First-principles data

Formula, Space group, System, Method, Remark, Result, observed
PbC3, P-4m2, on the lattice of SnC3, PET-OMat-S (machine-learned potential), -, shear modulus (VRH average) 57.06 GPa; Young's modulus E in the Hill approximation 158.2 GPa; elastic tensor component C11 300.0 GPa; elastic tensor component C12 164.0 GPa; elastic tensor component C13 215.1 GPa; elastic tensor component C33 332.4 GPa, -
In2GaSb3, "I-4m2, no. 119", -, DFT (PBE), -, average volume per atom 34.0 Å^3/atom, -
body-centered cubic tungsten, -, -, DFT (LDA), -, average volume per atom 15.5 Å^3/atom, volume = 15.85 Å³/atom (diffraction)
murdochite-type Ni6MnO8, -, -, PBE+U, -, average volume per atom 9.9 Å^3/atom, volume = 9.60 Å³/atom (diffraction)
CoAsP, "P2_1, no. 4", under biaxial strain of -3.6% in the (001) plane, GW (G0W0 from PBE), -, calculated minimum direct band gap 1.016 eV, -
ordered WSe0.75Te1.25, "P3m1, no. 156", under biaxial strain of -0.8% in the (0001) plane, rev-vdW-DF2, -, electron effective mass m* 0.46 m₀, -
Zn3SSeTe, "P3m1, no. 156", -, SevenNet-0 (machine-learned potential), -, formation energy per atom -0.35 eV per atom, -
Ba3Fe4Ge16, "I4/mmm, no. 139", -, DFT (PBE), -, a-axis length 6.445 Å; unit-cell parameter c 22.43 Å, -
ordered Mg0.5Zn0.5O, "P-3m1, no. 164", +2.4% axial strain along [11-20] at fixed cross-section, HSE06@PBE, -, calculated minimum direct band gap 3.622 eV, "Mg0.5Zn0.5O (alloy, P63mc): band gap = 4.5 eV (film)"
PbBaZr2O6, P4/mmm, +1% uniaxial strain along [100], hybrid DFT (HSE06), -, calculated minimum direct band gap 4.774 eV, -
Bi2TiAlO6, Fm-3m, -, PET-OMat-S (machine-learned potential), -, average volume per atom 11.7 Å^3/atom, -
alpha-MoB2, P6/mmm, +1.5% shear strain between [0001] and [11-20], DFT (r2SCAN), "doubtful: differences from other cells or methods may come from unequal k-meshes, smearings or other settings", lowest Γ-point phonon frequency excluding acoustic modes (imaginary reported as negative) 280.3 cm-1, -